crystal	symmetry	system	method	result	measured
Hf2TiCN2	Imm2, No. 44	in the unit cell of Hf2ZrCN2	PBE	mean distance to the nearest neighbour 2.262 Å; mean distance from the Ti site to its 6 nearest neighbours 2.293 Å	-
Bi5Sb3	R3m, No. 160	+1.6% [11-20] uniaxial strain	r2SCAN+D4	volume 34 Å³/atom	-
L12 lanthanum tristannide	-	+2.25% [001] uniaxial strain	PBEsol	volume 27 Å³/atom	unstrained LaSn3 (Pm-3m): volume 27.17 Å³/atom (diffraction)
La2RuMnO6	Fm-3m, No. 225	-	r2SCAN	density of states within about 0.2 eV of the Fermi level 0.399 states/eV per atom; spin polarisation near the Fermi level -32.13 %; largest spin moment on one atom 2.870 μB	-